First-principles data

crystal  space group  system  experiment  method  remark  result
Sr2BN2Br  R-3m  -2% biaxial strain in the (0001) plane  -  DFT (PBEsol)  doubtful  hole effective mass m_h* harmonically averaged over directions 3.067 m₀
hexagonal NW  P63mc  -  NW (P-6m2): volume = 10.23 Å³/atom (diffraction)  DFT (PBE)  -  V/N 11.9 Å3/atom
rhombohedral Al2AsSb  R3m  -  -  PET-OMat-S (machine-learned potential)  -  C44 29.02 GPa
AgMoP2Se6  C2  -  -  PBE0  -  net magnetization 0.30 μ_B/atom
orthorhombic Si2TaTi  Cmmm  -  -  DFT (PBE)  without LO-TO splitting  maximum zone-center phonon frequency (no LO-TO splitting) 374 cm⁻¹
BaSrZr2O6  Pmm2  -  -  DFT (PBE)  doubtful: it includes the strain energy of another functional's geometry  ΔE_f -3.27 eV atom⁻¹
rhombohedral Si5Sn3  R3m  ε_biax = +1% in the (0001) plane  -  DFT (PBE)  -  total energy per atom referenced to zero strain 2.223 meV atom⁻¹; direction-averaged in-plane stress σ_ip (positive for tension) 1.349 GPa
half-Heusler NiSbSc  -  -  -  DFT (PBE)  -  V/N 19.0 Å3/atom
ZrSi3O8  Cmmm  -  -  DFT-LDA  -  V/N 8.8 Å3/atom
triclinic S4Se2Zr3  P-1  ε_biax = +1% in the (001) plane  -  DFT (PBEsol)  doubtful  electron band mass 0.61 m₀
rhombohedral Co3Si4V  R3  -  -  DFT (PBEsol)  -  V/N 11.3 Å3/atom
alpha-BrNTi  Pmmn  ε_biax = +0.75% in the (001) plane  -  PBE+D3(BJ)  doubtful  electron band mass 0.28 m₀